Computed values

Compound, Space group, System, experimental value, Theory, Remark, Result
GeO2, -, "(001) film, ~7 Å thick", -, PBE, -, ionization potential 7.07 eV
RuPd4AlI2, I4/mmm, "neutral Al vacancy defect (Vac(Al)), supercell of 32 atoms", -, PBE, -, density of states within about 0.4 eV of the Fermi energy 0.876 states/eV per atom
Co2ZrSi2, I4/mmm, "(100) slab, 7.4 Å thick", -, PBEsol, -, E_surf 2.89 J/m²
SnSi4GeN8, Pm, -, -, PBEsol, -, V/N 11.7 Å³ per atom
RuO2, I4_1/amd, "(110) slab, 5.4 Å thick", "RuO2 (P42/mnm): work function 5 eV (approximate, electrode)", PW91, -, E_vac − EF 4.83 eV
Mg4TeSe3, R3m, "As-on-Se substitution (As(Se)) (site 1 of 3), biaxially strained by -3% in the ordered crystal's own (0001) plane, 1 out of 12", -, PBE, -, unit-cell edge length a 4.197 Å; c-axis length 43.76 Å; average bond length at the dopant site (4 nearest neighbors) 2.556 Å; volume change per atom 0.695 %
antifluorite Li2Te, Fm-3m, -, -, HSE06@PBE, -, calculated band gap Eg 3.11 eV
SbGaSe2Te, Cm, -, -, PBE+D3(BJ), -, unit-cell edge length a 18.74 Å; b lattice parameter 3.943 Å; c-axis length 6.905 Å; ρ 6.255 g cm⁻³; nearest-neighbor distance averaged over all atoms 2.722 Å; lattice angle β of the conventional cell 96.83 °
TiMoN2, P63/mmc, -, -, r²SCAN, -, density of states within about 0.2 eV of the Fermi energy 0.595 states/eV per atom
Al2PSb, R3m, "(11-20) surface, 4.1 Å film", -, WC, -, electron affinity (EA) 3.57 eV
IrAl3, Pm-3m, -, -, PBEsol, -, enthalpy of formation -0.48 eV atom⁻¹
Bi2FeAlO6, R3, "neutral Bi vacancy defect (Vac(Bi)) (site 2 of 2), supercell of 40 atoms", -, PBE, not the ground state, M_tot per cell 17 Bohr magnetons; highest spin moment of any atom 3.643 Bohr magnetons
InAlPAs, Pmm2, -, -, PBEsol, -, K0 70 GPa
Sn2Ta2O7, Fd-3m, -, -, SCAN, doubtful: it includes the strain energy of another functional's geometry, enthalpy of formation -2.37 eV atom⁻¹
SiGe7, Cmm2, "P substituting for Ge (site 4 of 4), under -1% of biaxial strain in the (110) plane, 1 in 28", -, PBEsol, -, unit-cell edge length a 7.913 Å; b lattice parameter 8.041 Å; c-axis length 5.595 Å; average bond length at the dopant site (4 nearest neighbors) 2.396 Å; volume change per atom 0.127 %
SnGeO4, P2_1/c, "(010) slab, 9.4 Å thick", -, PBE, -, ionization potential 7.97 eV
GaAlAs2, R3m, "(11-20) slab, 10.0 Å thick", -, r²SCAN, -, electron affinity (EA) 4.29 eV
Zr2TiPtSi4, Pm, "Zn substituting for Si (next to 2 Si, 2 Ti and 3 Zr), 12.5% Zn", -, PBE, -, unit-cell edge length a 5.193 Å; b lattice parameter 3.792 Å; c-axis length 6.717 Å; average bond length at the dopant site (7 nearest neighbors) 2.695 Å; volume change per atom -2.089 %
GaSb, -, "(110) slab, 17.1 Å thick", bulk GaSb (F-43m): band gap 0.67 eV, HSE06@PBE, -, calculated band gap Eg 0.99 eV
W2S3Se, Cm, "sheet, 3 layers thick", -, HSE06, -, calculated band gap Eg 1.49 eV
Sn2PtS2Se4, Cm, "sheet, 2 layers thick", -, PBE+D3(BJ), -, calculated lowest direct band-gap energy E_dir 0.910 eV
η-AuSn4, Ccce, "(001) slab, 9.8 Å thick", -, PBE, -, E_vac − EF 4.30 eV
CSi3, P3m1, "(11-20) slab, 6.8 Å thick", -, PBEsol, -, electron affinity (EA) 4.58 eV
BiSb3Te6, Cm, "As substituting for Te (site 4 of 6), 1 in 18", -, PET-MAD-S 1.6+D3(BJ) (machine-learned potential), -, substitution energy E_sub 0.60 eV